Simulation summary

Calculations on a 2D form of BiCl3 (bismuth trichloride) with GGA-PBEsol yield a CBM depth below vacuum of 4.32 eV.
Calculations on InGaAsSb (space group #156) with GGA-PBEsol yield a density of electronic states g(E) within roughly 0.2 eV on either side of the Fermi level of 0.121 states/eV per atom.
Calculations on BaSrPI (space group #160) with GGA-PBEsol yield a lattice parameter a of 4.575 Å and a lattice constant c of 23.94 Å.
With PBE+D3(BJ), we obtain for NbW2MoS8 (space group #25) a density of electronic states g(E) within roughly 0.4 eV on either side of the Fermi level of 0.229 states/eV per atom.
Calculations on Si substituting for C in rhombohedral graphite (C) (space group R-3m) (1 in 32) with rev-vdW-DF2 yield a lattice parameter a of 2.500 Å, a lattice constant c of 10.24 Å, a ⟨d⟩ from the doped site to its 3 NNs of 1.711 Å and a relative change in volume per atom of 5.476 %.
With DFT-LDA, we obtain for SnMoS4 (space group #8) a formation energy per atom of -0.59 eV per atom.
With GGA-PBE, we obtain for LaLuO3 (lanthanum lutetium oxide) (space group #62) a calculated minimum direct energy gap of 4.653 eV. Experiment gives it an optical gap of 5.6 eV (at an unstated temperature, on a single crystal).
With GGA-PBEsol, we obtain for a 2D form of SnGeH an ionization energy of 4.63 eV.
With PET-MAD-S 1.6 (machine-learned potential), we obtain for the FeB-type zirconium monosilicide (100) surface (6.9 Å thin film) an E_surf of 2.57 J/m2.
Calculations on the gamma-nickel (001) surface (10.4 Å thin film) with revPBE yield a density of electronic states g(E) within roughly 0.2 eV on either side of the Fermi level of 1.627 states/eV per atom, a spin polarization near the Fermi level of -80.57 % and a maximum local spin moment of 0.767 Bohr magnetons.
With GGA-PBEsol, we obtain for C incorporated on the N sublattice in wurtzite aluminium nitride (on 1 of 18 sublattice sites) a calculated widest gap in the density of states around EF of 3.166 eV and a calculated energy separation between the highest filled and lowest empty states of 0.143 eV. Experimentally, undoped AlN (2H, P63mc) has a band gap of 6.2 eV (direct).
Calculations on the AlGa2As3 (010) surface (space group #36) (6.9 Å thin film) with GGA-PBEsol yield a CBM depth below vacuum of 3.91 eV.
With GGA-PBEsol, we obtain for Ga substituting for Si (site 4 of 4) in TiTaSi4 (space group C2) (1 in 20) a density of electronic states g(E) within roughly 0.4 eV on either side of the Fermi level of 0.381 states/eV per atom.
Calculations on LaYPt4Si4 (space group Cmmm) with GGA-PBEsol yield a lattice parameter a of 6.027 Å, a unit-cell parameter b of 9.832 Å and a lattice constant c of 6.019 Å.
Calculations on HfSnSSe3 (space group #156) with r2SCAN+rVV10 yield a calculated widest gap in the density of states around EF of 0.612 eV and a calculated energy separation between the highest filled and lowest empty states of 0.612 eV.
With DFT-LDA, we obtain for the ReSTe (001) surface (space group #216) (5.0 Å thin film) (remark: doubtful: it includes the strain energy of another functional's geometry) an E_surf of 0.86 J/m2.
With PBE+D3(BJ), we obtain for BiAsF10 (space group #83) a mean electronic dielectric constant ε∞ of 2.401, a long-wavelength index of refraction (isotropic average) of 1.550 and a birefringence Δn (ne − no) of 0.076.
With PBE0@PBE, we obtain for the beta-trisilicon tetranitride (0001) surface (5.8 Å thin film) a CBM depth below vacuum of 2.98 eV. Experiment gives Si3N4 (amorphous) an electron affinity of 2 eV.
With HSE03, we obtain for the (010) surface of Ga3AsN2 (space group Cmc21) (8.9 Å film) an ionization energy of 5.59 eV.
With PBE0@PBE, we obtain for β-Ge3N4 (space group P63/m) a calculated E_gap of 4.37 eV.
With GGA-PBE, we obtain for WMoN (space group #109) a density of electronic states g(E) within roughly 0.4 eV on either side of the Fermi level of 0.611 states/eV per atom.
Calculations on a neutral vacant Fe site in NiFeSb (space group #160) (24-atom cell, chemical potentials of the pure elements) with PET-OMat-S (machine-learned potential) (remark: doubtful) yield an E_f of -0.54 eV.
With GGA-PBE, we obtain for a neutral B-on-Cu antisite in chalcopyrite CuBS2 (32-atom cell, chemical potentials of the pure elements) (remark: doubtful: it includes the strain energy of another functional's geometry) an E_f of 3.86 eV.
Calculations on InGa3Sb4 (space group #215) with MACE-MPA-0+D3(BJ) (machine-learned potential) yield a bulk elastic modulus of 52 GPa.